| formula | symmetry | case | method | remark | computed band gap [eV] | lab value |
|---|---|---|---|---|---|---|
| BaSn3O4 | - | sheet | HSE06@PBE | - | 2.6 | - |
| spinel CdCr2S4 | Fd-3m | spins ferromagnetic | PBEsol | doubtful: so small a gap may close between the k-points | 0.1 | CdCr2S4 (spinel, Fd-3m): optical gap = 1.6 eV (300 K, approximate) |
| hexagonal potassium bismuthide | P63/mmc, No. 194 | - | PBEsol0 | - | 1.2 | - |
| Al7Nb3Ru2 | Fmmm, No. 69 | under biaxial strain of -1.5% in the (100) plane, other dimensions fixed | r2SCAN | - | 0.0 | - |
| Cd4MgO5 | I-4, No. 82 | - | RPBE | - | 0.4 | - |
| β-quartz GeO2 | P6222 | - | HSE06@PBE | - | 4.9 | GeO2 (rutile, P42/mnm): band gap = 4.68 eV (10 K, optical absorption) |
| Pb3Nb2O8 | C2 | - | PBEsol | - | 2.9 | Pb3Nb2O8 (phase not stated): band gap = 2.72 eV |
| AlInN3Sc | P3m1, No. 156 | keeping the InGaAlN3 lattice | PBEsol | - | 1.4 | - |
| iron oxyfluoride (FeOF) | Pmn21, No. 31 | -3.6% (001) biaxial strain | r2SCAN | - | 1.6 | - |
| As2Ga4PSb | Pm, No. 6 | -3.6% (001) biaxial strain | PBE | - | 0.0 | - |
| Mo5Ta | Cmmm, No. 65 | - | vdW-DF-cx | - | 0.0 | - |
| CoGeIrSi | P21, No. 4 | uniaxial ε_[001] = +2%, ε⊥ = 0 | LDA | - | 0.0 | - |